Calculated properties

Formula; Symmetry; experimental value; Method; Remark; Net magnetic moment [μB/atom]
spinel zinc thiochromite; No. 227; saturation moment per atom = 0.8571 μB (single crystal, in a saturating field, 1.5 K, pulsed-field magnetisation); rVV10; in its own antiferromagnetic order; 0.00